Simulation summary

- wurtzite InP (P63mc), -1.6% uniaxial strain along [1-100]: GW (G0W0@PBEsol) calculated band gap Eg 1.16 eV [experimental value: InP (P63mc): band gap = 1.42 eV (nanostructure, 300 K, photoluminescence)]